Computed values

According to PBEsol, α-VSO5 has a calculated largest Eg near the Fermi energy of 1.946 eV and a calculated energy gap between occupied and unoccupied states of 0.527 eV.
At the LDA level, AuCrO2 [C2/m, No. 12] shows a calculated largest Eg near the Fermi energy of 0.299 eV and a calculated energy gap between occupied and unoccupied states of 0.299 eV.
According to HSE06@PBE, N substituting for O (4-fold site) in fergusonite YNbO4 [C2/c] (6.25% N) has a calculated largest Eg near the Fermi energy of 2.775 eV, a calculated energy gap between occupied and unoccupied states of 2.011 eV, a total spin magnetic moment of the cell of 1 μ_B and a largest local spin magnetic moment μ_spin of 0.246 μ_B. In experiments on undoped YNbO4 (monoclinic fergusonite, C2/c), the band gap is 4.55 eV (powder, UV-vis diffuse reflectance).
According to PBEsol, ordered In0.125Ga0.375Al0.5N [Pm, No. 6] has a calculated largest Eg near the Fermi energy of 2.163 eV and a calculated energy gap between occupied and unoccupied states of 2.163 eV.